Calculated properties

IrSiP (Pmn21), -0.75% biaxial strain in the (010) plane by DFT (r2SCAN) → longest Si bond length in the first coordination shell 2.456 Å, perpendicular strain ε⊥ along the (010) normal 0.503 %
hcp Sn (P63/mmc) by DFT (LDA) → volume 25.7 Å³/atom [expt.: Sn (I41/amd): volume = 27.05 Å³/atom (diffraction)]
AgTaI6 (C2/m), cell parameters taken from NaTaI6 by PBE0 → theoretical band gap Eg 1.73 eV
Mn2Au4Zn3 (C2/m) by PET-OMat-S (machine-learned potential) → Hill-averaged shear modulus GH 23.40 GPa, aggregate Young's modulus Y (VRH) 65.46 GPa, ν_VRH 0.399, polycrystalline longitudinal sound velocity 3.333 km s⁻¹, transverse sound velocity vt of the polycrystalline aggregate 1.367 km s⁻¹, Debye temperature from elastic wave velocities 182.4 K
moganite (SiO2) (C2/c), -0.8% biaxial strain in the (010) plane by non-SCC DFTB (tight binding) → energy relative to the unstrained structure 0.263 meV atom⁻¹, average in-plane stress (tensile positive) -0.448 GPa
MgSc2SnO6 (P-3m1) by HSE06+D3 → volume 12.2 Å³/atom
MgGa2S2Se2 (P1) by DFT-PBEsol → harmonic mean of the directional hole effective masses 0.775 m₀, Hill-averaged shear modulus GH 20.12 GPa, aggregate Young's modulus Y (VRH) 51.24 GPa, ν_VRH 0.274, polycrystalline longitudinal sound velocity 4.060 km s⁻¹
Ba3IrO6 (C2/m), biaxial ε∥ = -2.4%, (010) plane by mBEEF → magnetization M 0.30 μB per atom
LuMnRh2 (Pmmm), cell parameters taken from TiMnRh2 by PBEsol+DMFT → largest paramagnetic-state d-shell local moment at long times 3.666 μ_B, instantaneous d-shell moment (maximum over sites) 3.808 μ_B
MnCo3Pd (Imm2), biaxial ε∥ = -2.4%, (010) plane by DFT-PBEsol (remark: doubtful) → volume 11.0 Å³/atom
CSe2 (P42/mnm), started as P42/mnm by rVV10 → volume 29.4 Å³/atom
MnFe3Pt12 (Im-3m) by DFT (r2SCAN) (remark: not the ground state) → ΔEf -0.36 eV/atom
double perovskite Ba2ZnWO6 by hybrid DFT (HSE06) → theoretical lowest direct band-gap energy E_dir 4.394 eV
MgCd6S7 (R3m) by GAM (remark: doubtful: it includes the strain energy of another functional's geometry) → ΔEf -0.62 eV/atom
ordered Cs0.5K0.5ZnP (P-3m1) by DFT (r2SCAN) → ΔEf -0.57 eV/atom
Sr2Ta2O7 (Cmc21) by DFT (LDA) → theoretical lowest direct band-gap energy E_dir 2.818 eV [expt.: Sr2Ta2O7 (Cmcm): band gap = 4.55 eV (powder)]